Simulation summary

Within PET-OMAD-S (machine-learned potential), aluminum nitride (space group Fm-3m) (uniaxial strain ε = -1.6% along [111]) is found to have a volume of 8 Å³ per atom. Experimentally, unstrained AlN (P63mc) has a volume of 10.43 Å³/atom (diffraction).
K2ThI5Br (space group Cm) was studied in rVV10, where its formation energy equals -1.7 eV atom⁻¹.
CsK2RbAu2P2 (space group Pm) (-1% biaxial strain in the (001) plane) was studied in HSE06 hybrid DFT, where its calculated Eg^dir equals 1.480 eV, its elastic strain energy equals 0.391 meV atom⁻¹ and its average of the two in-plane principal stresses (tension taken as positive) equals -0.196 GPa.
BaGaH5 (space group F-43m) was studied in DFT (PBEsol), where its frequency of the lowest Γ-point optical mode (negative values denote imaginary frequencies) equals 124.2 cm-1.